First-principles data

crystal  symmetry  theory  result  experiment
CdZrN2  P3m1, no. 156  r2SCAN  ΔE_f -0.92 eV/atom  -
triiron phosphide  Fm-3m, no. 225  r2SCAN  bulk modulus 183 GPa  Fe3P (tetragonal schreibersite, I-4): bulk modulus = 159 GPa (powder, 300 K, synchrotron X-ray diffraction in diamond anvil cell)